Computed values

Crystal  Space group  Case  experiment  Method  Remark  Result
In5PAs4  Imm2, #44  biaxially strained by +2.25% in the (100) plane, cell otherwise fixed  -  vdW-DF-cx  -  calculated energy gap 0.00 eV
Mn2AlSi  I4/mmm  spins alternating (001) planes  -  PBEsol  -  density of states within about 0.4 eV of the Fermi energy 0.719 states/eV per atom; spin polarization P close to the Fermi level 6.75 %; maximum local spin moment 2.003 Bohr magnetons; energy referenced to the solution from a ferromagnetic initial guess 14.48 meV per Mn atom
C6H10N4O  P-1, #2  -  -  vdW-DF3-opt2  -  electron effective mass m* 2.63 m_e
Co6NiPd  Pm, #6  ordered, space group Pm, 67% unlike pairs  -  EAM (force field)  -  average volume per atom 11.6 A^3/atom
C13H10P4O5  C2, #5  -  -  r2SCAN+D3(BJ)  -  electron effective mass m* 2.70 m_e
Rh2Ni3  I4/mmm, #139  -  -  PBEsol  -  average volume per atom 11.7 A^3/atom
C3H20Cl2N2O5Pt  P-1, #2  at 2 GPa  -  r2SCAN+D3(BJ)  -  softest optical mode frequency at q = 0 (negative if unstable) -110.8 1/cm
Fe4Sb4Se3S  P1  at 20 GPa  -  HSE06  -  calculated energy gap 1.32 eV
CaV2O6  C2/m  -0.5% uniaxial strain along [010]  -  LDA  doubtful  electron effective mass m* 4.83 m_e
In2Ga4Te5Se  Cm  +3% biaxial strain in the (010) plane  -  HSE06+D3  -  length of lattice vector a 18.40 angstrom; lattice constant b 4.077 angstrom; lattice parameter c 10.99 angstrom; density ρ 5.090 g/cm^3; average nearest-neighbor distance ⟨d_NN⟩ 2.622 angstrom; shortest bond length from Se to its first coordination sphere 2.462 angstrom
C2F6Hg2O6S2  P-1, #2  at 1.5 GPa  C2F6Hg2O6S2 (P-1) at ambient pressure: volume = 15.53 Å³/atom (diffraction)  SevenNet-l3i5+D3(BJ) (machine-learned potential)  -  average volume per atom 13.7 A^3/atom
Ag2HgSiS2Se2  C2, #5  -  -  PBEsol  -  ΔE_f -0.29 eV/atom